DFT results

formula & space group & measured & method & remark & highest-frequency Γ mode without LO–TO splitting [1/cm] \\
\hline
Zr2Zn & I4/mmm & - & r²SCAN & without LO-TO splitting & 202 \\
monoclinic Lu₃GdS₆ & P2₁/m & - & r²SCAN & without LO-TO splitting & 354 \\
CsAgNpS3 & Cmcm & - & r²SCAN+rVV10 & without LO-TO splitting & 299 \\
monoclinic CaLi₂Br₄ & C2/m & - & r²SCAN+rVV10 & without LO-TO splitting & 363 \\
orthorhombic C₅H₈N₂S & Cmcm & - & r²SCAN+rVV10 & has imaginary modes; without LO-TO splitting & 3246 \\
monoclinic Ga₂Bi₂BaO₇ & C2 & - & r²SCAN & without LO-TO splitting & 759 \\
Y2Se2S & Cmcm & - & r²SCAN & without LO-TO splitting & 321 \\
orthorhombic K₂AsH & Cmcm & - & r²SCAN+rVV10 & without LO-TO splitting & 2003 \\
monoclinic CHKN₄O & P2₁/c & - & r²SCAN+rVV10 & without LO-TO splitting & 2901 \\
cubic ordered In₁.₅Al₀.₅F₃ & Fm3̄m & - & r²SCAN & has imaginary modes; without LO-TO splitting & 545 \\
SrCu2GeS4 & P3221 & - & r²SCAN & without LO-TO splitting & 401 \\
monoclinic K₃SmP₂O₈ & P2₁/m & - & r²SCAN & has imaginary modes; without LO-TO splitting & 1103 \\
monoclinic RhSbO₄ & P2₁/c & - & r²SCAN & without LO-TO splitting & 768 \\
B2AsP & I-42d & - & r²SCAN & without LO-TO splitting & 791 \\
Na3Ca2WO6 & C2/m & - & r²SCAN+U & without LO-TO splitting & 683 \\
tetragonal InSe & I4/mmm & InSe (γ (3R), R3m): highest zone-centre phonon 225 cm⁻¹ (single crystal, A1 nonpolar mode, Raman scattering) & r²SCAN & has imaginary modes; without LO-TO splitting & 216 \\
Tl3NbSe4 & I-43m & - & r²SCAN+rVV10 & without LO-TO splitting & 314 \\
monoclinic Fe₂C₂N₃H₃F₅ & C2/c & - & r²SCAN+U & without LO-TO splitting & 3425 \\
BiMnO(AsO4) & P-1 & - & r²SCAN+U & without LO-TO splitting & 828 \\
monoclinic Co₂LaSr₃O₈ & Cm & - & r²SCAN+U & has imaginary modes; without LO-TO splitting & 604 \\
monoclinic TaLaO₄ & P2₁/c & highest zone-centre phonon 832 cm⁻¹ (polycrystal, 97.5% dense, infrared reflectivity fit) & r²SCAN & without LO-TO splitting & 866 \\
monoclinic Ga₂BaSiO₆ & C2/c & - & r²SCAN & without LO-TO splitting & 1047 \\
monoclinic BiYO₄ & P2₁/c & - & r²SCAN & without LO-TO splitting & 670 \\
rhombohedral TiAg₃Y₃Se₈ & R3̄m & - & r²SCAN+rVV10 & has imaginary modes; without LO-TO splitting & 227 \\